Calculated properties

trigonal Bi2Se [P-3m1], biaxial ε∥ = +3%, (10-10) plane by revPBE (remark: doubtful) => mean density of states in a window of roughly ±0.4 eV centred on EF 0.456 states/eV per atom
tetragonal Zr2HfO6 [I4/mmm] by r2SCAN => volume 10.9 Å³/atom
LaVMo2 [P2/m], on the lattice of HfVMo2 by PBEsol (remark: without LO-TO splitting) => highest optical phonon frequency at Γ 251 1/cm
monoclinic ordered CuIn0.5Ga0.5O2 [P2/m] by PBEsol => computed direct gap Eg,dir 0.607 eV
defect chalcopyrite ZnGa2Se4, biaxial ε∥ = +1%, (001) plane by PBE => hole effective mass (harmonic mean over directions) 0.305 m0
wurtzite LiCl by PBEsol => bulk modulus 26 GPa; vs observed: LiCl (rock salt, Fm-3m): bulk modulus 29.53 GPa (295 K, isothermal, ultrasonic pulse)
RuNbS4 [P-6m2] by rVV10 (remark: without LO-TO splitting) => highest optical phonon frequency at Γ 381 1/cm
tetragonal Mn2PtNi5 [P4/mmm] by revPBE => magnetic moment per atom 1.19 μB/atom
tetragonal Pb2ZrSnO6 [P4/mmm], external pressure of 15 GPa by PBE => lattice parameter a 4.057 Å, lattice constant c 8.043 Å, density ρ 9.036 g/cm3, avg. NN distance rNN 2.178 Å, ⟨dNN⟩ (Zr site, 6-fold coordination) 2.031 Å
tetragonal ordered Hf0.75Zr0.25O2 [P-42m], +2% (001) biaxial strain, out-of-plane dimension fixed by PBE => computed direct gap Eg,dir 4.247 eV
rhombohedral CSi7 [R3] by PBE => volume 15.9 Å³/atom
hexagonal TiO2 [P6_422], biaxial ε∥ = -1%, (0001) plane by PBEsol => E_strained − E_unstrained 0.895 meV per atom, ⟨σ∥⟩ (tension positive) -0.684 GPa
tetragonal BeAu2 [I4/mmm] by PBEsol => in-plane ρλ product 8.637 10⁻¹⁶ Ω m², ρλ product along [001] 9.147 10⁻¹⁶ Ω m²
body-centered tetragonal C by PBE => bulk modulus 386 GPa; vs observed: C (diamond, Fd-3m): bulk modulus 443 GPa (298 K)
α-Sn [Fd-3m], [001] axis strained uniaxially by -0.8% by PET-OMAD-S (machine-learned potential) => E_strained − E_unstrained 0.250 meV per atom, σ_uniaxial (tensile > 0) -0.280 GPa
Ag2FeGeTe4 [I-42m] by WC (remark: not the ground state) => mean density of states in a window of roughly ±0.2 eV centred on EF 0.780 states/eV per atom, DOS spin polarization near EF -32.28 %, largest on-site spin moment 2.784 μ_B
trigonal Ga5AlAs6 [P3m1], biaxial ε∥ = -2.4%, (0001) plane by PET-OMAD-S (machine-learned potential) => E_strained − E_unstrained 12.50 meV per atom, ⟨σ∥⟩ (tension positive) -3.802 GPa
HfZrAl3C4 [P-6m2] by PET-OMat-S (machine-learned potential) => heat of formation -0.53 eV/atom
NiAs-type RhBi [P6_3/mmc] by LDA => volume 20.2 Å³/atom; vs observed: volume 20.55 Å³/atom (diffraction)
trigonal MgCd2SeTe2 [P3m1], [1-100] axis strained uniaxially by -2.4% by WC => computed VBM–CBM gap 0.70 eV
RuCoNiSi6 [I4mm] by r2SCAN (remark: doubtful: it includes the strain energy of another functional's geometry) => heat of formation -0.37 eV/atom
EuZn3Al7 [R-3c] by PBE+U => magnetic moment per atom 0.65 μB/atom
SnGePCl, sheet, biaxial in-plane strain ε = +0.75% by rev-vdW-DF2 => ionization energy 5.98 eV
orthorhombic Al3B5C [Amm2], lattice parameters set to Mg3B5C values by rSCAN => mean density of states in a window of roughly ±0.2 eV centred on EF 0.172 states/eV per atom